First-principles data

- CsLiHgS2 in I-4m2: r2SCAN meta-GGA V/N 26.0 Å^3/atom
- SnGe in C2/m, No. 12: r2SCAN+rVV10 V/N 28.3 Å^3/atom
- MoCo3Si4 in R3: DFT (PBEsol) V/N 11.7 Å^3/atom
- CdZnTe2 in Cm, No. 8: DFT-LDA V/N 30.3 Å^3/atom
- palladium(IV) chloride (PdCl4) in I4_1md, No. 109: HSE06 hybrid DFT V/N 23.9 Å^3/atom
- MoVTe4 in P-6m2, No. 187: rVV10 V/N 26.6 Å^3/atom
- m-lanthanum orthoniobate, +1% biaxial strain parallel to (010): r2SCAN meta-GGA V/N 14.2 Å^3/atom [lab value: unstrained LaNbO4 (C2/c): volume 13.95 Å³/atom (diffraction)]
- Y3AlN in Pm-3m, +0.8% biaxial strain in the (111) plane: BLYP V/N 23.0 Å^3/atom